- CaNi2Cu4 in I4/mmm, (101) surface, 11.3 Å film: HSE06 work function 4.35 eV
- CaAuBiSe3 in P21/m, (010) surface, 8.1 Å film: HSEsol calculated band gap 1.79 eV
- Pb$_3$Sn$_2$S$_3$Se$_2$ in I4mm: r²SCAN hole mass (harmonic mean over directions) 0.182 m_e
- B-Ta$_2$O$_5$ (001) surface, 10.7 Å film: HSEsol calculated smallest direct gap 4.371 eV [experiment: bulk Ta2O5 (Amm2): band gap = 4.0 eV (powder, diffuse reflectance)]